1. SrMg2N2 [#164], +1.5% [1-100] uniaxial strain: OFR2 energy relative to the unstrained cell 1.545 meV/atom, uniaxial stress, positive in tension 2.490 GPa
2. Al3SnCu2 [#42]: DFT (PBEsol) density of states within about 0.4 eV of the Fermi level 0.276 states/eV per atom, shear modulus (Hill average) 52.97 GPa, Young's modulus (Hill average) 135.3 GPa, highest zone-centre vibration of the computed cell 279.5 cm⁻¹, energy of mixing from Al2Cu and Sn2Cu in the I4/mcm structure 38.58 meV/atom, Poisson's ratio (Hill average) 0.277
3. WMoPtAl [#216], keeping the WMoNiAl lattice: DFT (r2SCAN) density of states within about 0.2 eV of the Fermi level 0.677 states/eV per atom, mean Fermi velocity 3.733 10⁵ m/s
4. InAl2N3 [#44]: hybrid DFT (HSE06) calculated band gap 2.92 eV
5. Ag2HgO4 [I41/a]: PET-OMat-S+D3(BJ) (machine-learned potential) bulk modulus 99 GPa
6. C49-TiSi2, uniaxial ε_[001] = +4.5%, ε_⊥ = 0: rMS-RPBEl density of states within about 0.2 eV of the Fermi level 0.277 states/eV per atom, energy relative to the unstrained cell 26.09 meV/atom, uniaxial stress, positive in tension 12.47 GPa
7. BaPbSn2F8 [#44]: WC electron effective mass 1.25 m_e
8. MgGeN2 [#194]: hybrid DFT (HSE06) calculated smallest direct gap 1.327 eV, hole mass (harmonic mean over directions) 1.019 m_e [measured: MgGeN2 (Pna21): band gap = 4.28 eV (film, optical transmittance)]
9. Mg2Si [#225], -1.5% equibiaxial strain in (110): hybrid DFT (HSE06) calculated smallest direct gap 2.587 eV, energy relative to the unstrained cell 4.292 meV/atom, mean in-plane stress, positive in tension -2.221 GPa [measured: unstrained Mg2Si (Fm-3m): smallest direct gap = 2.17 eV]
10. YVO4 [P4/nbm]: DFT (r2SCAN) shear modulus (Hill average) 63.70 GPa, Young's modulus (Hill average) 167.8 GPa, energy relative to the I41/amd structure 74.90 meV/atom, Poisson's ratio (Hill average) 0.317, longitudinal speed of sound in a polycrystal 7.021 km/s [measured: YVO4 (I41/amd): Young's modulus = 133 GPa, Poisson's ratio = 0.33 (single crystal, Nd-doped)]
11. W2NbB2 [#127]: DFT (r2SCAN) formation energy -0.37 eV/atom
12. Au6TeO6 [#148]: DFT (PBEsol) density of states within about 0.4 eV of the Fermi level 0.348 states/eV per atom, elastic constant C11 93.47 GPa, elastic constant C12 51.83 GPa, elastic constant C13 55.17 GPa, elastic constant C33 75.71 GPa, elastic constant C44 10.94 GPa
13. CsRbTe [#129]: DFT (PBEsol) bulk modulus 12 GPa
14. In5Al2Sb7 [#160]: DFT (PBEsol) bulk modulus 45 GPa
15. SrLa2SnO6 [#148], uniaxial ε_[11-20] = -4.5%, ε_⊥ = 0: DD-RSH-CAM calculated smallest direct gap 7.484 eV
16. ordered Ge0.5Si0.5C [#115], pressurized to 4 GPa: GW (G0W0 from r2SCAN) calculated smallest direct gap 2.790 eV
17. Sb4AlN5 [I-4m2]: PET-MAD-S 1.6 (machine-learned potential) volume 16.9 Å³/atom
18. Hf2NbRh6Zn3 [#71], -2.25% [010] uniaxial strain: DFT (r2SCAN) lowest optical phonon at the zone centre (negative if imaginary) 70.53 cm⁻¹
19. Ba4Mg4Cu3Ag [I4mm]: DFT (r2SCAN) density of states within about 0.4 eV of the Fermi level 0.706 states/eV per atom, highest zone-centre vibration of the computed cell 244.1 cm⁻¹, energy of mixing from BaMgCu and BaMgAg in the P4/nmm structure 3.709 meV/atom
20. tetragonal MnN, uniaxial ε_[110] = +3%, ε_⊥ = 0: DFT (PBEsol) density of states within about 0.4 eV of the Fermi level 0.493 states/eV per atom, highest zone-centre vibration of the computed cell 517.8 cm⁻¹, largest spin moment on one atom 2.849 μB, energy relative to the unstrained cell 9.047 meV/atom, uniaxial stress, positive in tension 10.67 GPa [measured: unstrained MnN (θ, tetragonally distorted rocksalt, I4/mmm): ordered moment = 3.3 μB (for Mn, 298 K, neutron powder diffraction)]
21. SiGe4C [#156]: PET-MAD-S 1.6 (machine-learned potential) volume 18.7 Å³/atom
22. RhZnSn [F-43m]: rev-vdW-DF2 density of states within about 0.2 eV of the Fermi level 0.513 states/eV per atom, mean Fermi velocity 8.203 10⁵ m/s
23. ordered Cd0.5Hg0.5Se0.5Te0.5 [#6]: hybrid DFT (HSE06) formation energy -0.48 eV/atom
24. NbTi3Sb2P2 [#156], uniaxial ε_[0001] = +3%, ε_⊥ = 0: DFT (r2SCAN) mean distance to the nearest neighbour 2.566 Å, shortest distance from P to its first shell of neighbours 2.445 Å, longest distance from P to its first shell of neighbours 2.494 Å